Formula; Symmetry; Case; Method; Remark; Result; experimental value
ScAg2InO4; P-3m1; -; PET-OMAD-S+D3(BJ) (machine-learned potential); -; "polycrystalline shear modulus in the Voigt-Reuss-Hill approximation 25.38 GPa; Hill Young's modulus EH 71.61 GPa; C11 190.9 GPa; C12 76.21 GPa; C13 93.49 GPa; C33 349.0 GPa"; -
Pb3Sn2Se2Te3; R3m; -; WC; doubtful: the gap is so narrow that the bands may be inverted; electron band mass 0.10 m₀; -
Ir2B3; P63/mmc, no. 194; -; DFT-PBEsol; -; density of states N(E) averaged over approximately EF ± 0.2 eV 0.227 states/eV per atom; -
Pb2BiNbO6; C2/m, no. 12; -; DFT (LDA); -; enthalpy of formation -1.98 eV atom⁻¹; -
ZrTi3B2S2; P3m1, no. 156; -; DFT-PBEsol; without LO-TO splitting; highest optical phonon frequency at Γ 594 cm⁻¹; -
NiAlIn; F-43m, no. 216; -; HISS; -; atomic volume 17.1 A^3/atom; -
NbFeNiSi2; I-4m2, no. 119; -; DFT (r2SCAN); -; "density 6.871 g/cm3; ⟨dNN⟩ 2.335 Å; lattice constant a 3.603 Å; unit-cell parameter c 9.814 Å; mean bond length between the Nb site and its 16 nearest neighbours 2.921 Å"; -
AgCu2VSe4; P-42m, no. 111; -; DFT-PBEsol; -; atomic volume 22.9 A^3/atom; -
Si7C; Pmm2; -2.4% uniaxial strain along [100]; GFN1-xTB (tight binding); -; "E_strain 5.157 meV/atom; uniaxial tensile stress (negative in compression) -3.577 GPa"; -
Ge3Bi2SeTe5; R3m, no. 160; -; rVV10; -; "C33 39.43 GPa; C44 23.94 GPa; Poisson's ratio from the Hill-averaged bulk and shear moduli 0.264"; -
Ca3SiO; Imma, no. 74; -; BEEF-vdW; without LO-TO splitting; highest optical phonon frequency at Γ 369 cm⁻¹; -
BaCaCdSb2; Cmc21, no. 36; -; DFT (r2SCAN); -; enthalpy of formation -1.07 eV atom⁻¹; -
RbAlSe2; I4/mcm; -; DFT-PBEsol; -; atomic volume 27.3 A^3/atom; -
Ba2YZrO6; C2/m, no. 12; -; optB86b-vdW; -; density of states N(E) averaged over approximately EF ± 0.2 eV 1.065 states/eV per atom; -
GeSi7; Cm, no. 8; (001) biaxial strain, ε = -0.8%; hybrid DFT (HSE06); -; "lattice constant a 12.72 Å; b 3.836 Å; unit-cell parameter c 6.720 Å; density 2.768 g/cm3; ⟨dNN⟩ 2.348 Å; smallest first-neighbour distance of silicon 2.340 Å"; -
Ni3SnN; Pm-3m, no. 221; (111) biaxial strain, ε = -1.5%; HISS; -; calculated energy gap 0.00 eV; -
Pd2CuAs; Fm-3m, no. 225; -; vdW-DF; doubtful: it includes the strain energy of another functional's geometry; enthalpy of formation -0.06 eV atom⁻¹; -
NaGaI4; I-4; -; DFT (r2SCAN); -; electron band mass 1.26 m₀; -
KGeO6I; P312, no. 149; +1.2% uniaxial strain parallel to [1-100]; DFT-PBEsol; without LO-TO splitting; highest optical phonon frequency at Γ 688 cm⁻¹; -
Lu2InSn3O6; C2/m, no. 12; (010) biaxial strain, ε = -3%; DFT-PBEsol; doubtful; E_strain 21.24 meV/atom; -
Cd3ZnS3Te; R3m, no. 160; -; vdW-DF; -; "harmonic mean of the directional hole effective masses 0.259 m₀; polycrystalline shear modulus in the Voigt-Reuss-Hill approximation 14.53 GPa; Hill Young's modulus EH 39.77 GPa; C11 72.18 GPa; C12 38.08 GPa"; -
Cr2S3Se; P3m1; -; r2SCAN+D3(BJ); -; frequency of the lowest Γ-point optical mode (negative values denote imaginary frequencies) 24.33 cm⁻¹; -
HfZr3Br8; R3m; on the lattice of HfZr3Cl8; r2SCAN+D3(BJ); -; calculated lowest direct band-gap energy E_dir 0.647 eV; -
β-gallium(III) selenide; Cc, no. 9; (010) biaxial strain, ε = +4.5%; DFT-PBEsol; -; atomic volume 26.1 A^3/atom; unstrained Ga2Se3 (Cc): volume = 24.56 Å³/atom (diffraction)
CuAg2In; I4/mmm, no. 139; -; MACE-MPA-0 (machine-learned potential); -; "polycrystalline shear modulus in the Voigt-Reuss-Hill approximation 13.57 GPa; Hill Young's modulus EH 38.57 GPa; C11 91.42 GPa; C12 89.58 GPa; C13 68.60 GPa; C33 95.96 GPa"; -
MgSc2Ag; Fm-3m, no. 225; -; PET-OMat-S (machine-learned potential); without LO-TO splitting; highest optical phonon frequency at Γ 256 cm⁻¹; -
CdHgSeTe; Pm; +1.6% uniaxial strain along [001], other dimensions held; DFT (r2SCAN); -; "E_strain 1.713 meV/atom; uniaxial tensile stress (negative in compression) 1.053 GPa"; -
fluorite-type CoSi2; Fm-3m; +1% biaxial strain in the (111) plane; SCAN+rVV10; -; "density of states N(E) averaged over approximately EF ± 0.2 eV 0.326 states/eV per atom; average band velocity magnitude at EF 7.795 10⁵ m/s; E_strain 2.748 meV/atom; mean in-plane stress σ∥ (positive = tensile) 3.313 GPa"; -
MnPt5; Cmmm, no. 65; (010) biaxial strain, ε = +1%; DFT (r2SCAN); -; "lattice constant a 3.942 Å; b 11.70 Å; unit-cell parameter c 3.957 Å; density 18.75 g/cm3; ⟨dNN⟩ 2.740 Å; smallest first-neighbour distance of manganese 2.725 Å"; -
GaAl2As2Sb; I-4m2, no. 119; +1.5% uniaxial strain parallel to [100]; PBEsol+D3; -; calculated energy gap 0.81 eV; -
MgGa2SiO6; I4/m, no. 87; -; DFT (r2SCAN); doubtful; "mean clamped-ion dielectric constant 4.864; long-wavelength refractive index n∞ averaged over polarisation directions 2.205"; -
Eu4SSe2Te; Cmmm; -; TASK; -; "density of states N(E) averaged over approximately EF ± 0.2 eV 1.184 states/eV per atom; electron spin polarization in an energy window around EF 100 %; maximum atom-resolved spin moment 6.572 μB"; -